Cu (copper) [Fm-3m, cubic]
functional: PBEsol
highest Γ-point phonon frequency of the simulation cell: 255.7 1/cm
νH: 0.342
longitudinal sound speed in the polycrystalline material: 5.107 km s⁻¹
aggregate shear-wave velocity VS: 2.505 km s⁻¹
θD from elastic constants: 372.6 K
experiment: Poisson's ratio = 0.343 (annealed), longitudinal speed of sound = 4660 m/s (sheet, grade M-1, acoustic wave velocities), transverse speed of sound = 2.26 km/s (polycrystal, 293 K), Debye temperature = 343 K (fcc)

W [Im-3m]
functional: PBEsol
highest Γ-point phonon frequency of the simulation cell: 181.2 1/cm
νH: 0.292
longitudinal sound speed in the polycrystalline material: 5.252 km s⁻¹
aggregate shear-wave velocity VS: 2.845 km s⁻¹
θD from elastic constants: 377.3 K
experiment: Poisson's ratio = 0.28 (wire), longitudinal speed of sound = 5.319 km/s, transverse speed of sound = 2879 m/s, or 2.879 km/s (bcc, polycrystal), Debye temperature = 400 K (calorimetric, low-temperature limit)

Al2AsP [P-4m2]
functional: PBEsol
highest Γ-point phonon frequency of the simulation cell: 412.9 1/cm
ΔE_mix vs. F-43m AlP and F-43m AlAs: 6.868 meV atom⁻¹

CaPb3 [Pm-3m, cubic]
functional: PBEsol
highest Γ-point phonon frequency of the simulation cell: 153.7 1/cm

NaLiO [F-43m]
functional: PBEsol
highest Γ-point phonon frequency of the simulation cell: 467.1 1/cm

rocksalt lithium iodide
functional: PBEsol
highest Γ-point phonon frequency of the simulation cell: 317.6 1/cm

Sn5Si3 [P-43m, cubic]
functional: GFN1-xTB (tight binding)
highest Γ-point phonon frequency of the simulation cell: 355.7 1/cm
ΔE_mix vs. Fd-3m Sn and Fd-3m Si: 147.9 meV atom⁻¹

MgZnF4 [I4_1md, tetragonal]
functional: PET-OMAD-S (machine-learned potential)
highest Γ-point phonon frequency of the simulation cell: 505.6 1/cm
ΔE_mix vs. P42/mnm MgF2 and P42/mnm ZnF2: 2.413 meV atom⁻¹

Li8Se3O [Pm-3m, cubic]
functional: PBE
highest Γ-point phonon frequency of the simulation cell: 528.4 1/cm

face-centered cubic platinum
functional: PBEsol
highest Γ-point phonon frequency of the simulation cell: 196.1 1/cm

B2 ScCu [Pm-3m, cubic]
functional: PBEsol
highest Γ-point phonon frequency of the simulation cell: 241.5 1/cm
νH: 0.307
longitudinal sound speed in the polycrystalline material: 5.357 km s⁻¹
aggregate shear-wave velocity VS: 2.827 km s⁻¹
θD from elastic constants: 369.0 K

B2 YCu
functional: PBEsol
highest Γ-point phonon frequency of the simulation cell: 166.2 1/cm
νH: 0.289
longitudinal sound speed in the polycrystalline material: 4.521 km s⁻¹
aggregate shear-wave velocity VS: 2.464 km s⁻¹
θD from elastic constants: 301.0 K
experiment: Poisson's ratio = 0.3 (from measured elastic constants); YCu (Pnma): Debye temperature = 260 K (calorimetric, calorimetry 2-80 K)

bcc potassium metal
functional: PBEsol
highest Γ-point phonon frequency of the simulation cell: 73.15 1/cm
νH: 0.347
experiment: Poisson's ratio = 0.35 (bcc, polycrystal, derived from measured elastic moduli)

PtCu3 [Pm-3m, cubic]
functional: PBEsol
highest Γ-point phonon frequency of the simulation cell: 254.9 1/cm
νH: 0.354
longitudinal sound speed in the polycrystalline material: 4.668 km s⁻¹
aggregate shear-wave velocity VS: 2.216 km s⁻¹
θD from elastic constants: 321.1 K

L12 LiAl3
functional: PBE
highest Γ-point phonon frequency of the simulation cell: 366.8 1/cm
νH: 0.255
longitudinal sound speed in the polycrystalline material: 7.167 km s⁻¹
aggregate shear-wave velocity VS: 4.112 km s⁻¹
θD from elastic constants: 536.1 K

Ag (elemental silver) [Fm-3m, cubic]
functional: PBEsol
highest Γ-point phonon frequency of the simulation cell: 175.0 1/cm
νH: 0.365
longitudinal sound speed in the polycrystalline material: 3.917 km s⁻¹
aggregate shear-wave velocity VS: 1.806 km s⁻¹
θD from elastic constants: 237.3 K
experiment: Poisson's ratio = 0.36 (polycrystal, 298 K), longitudinal speed of sound = 3.65 km/s (polycrystal, 295 K), transverse speed of sound = 1.59 km/s (polycrystal, 293 K), Debye temperature = 225 K (fcc, bulk value)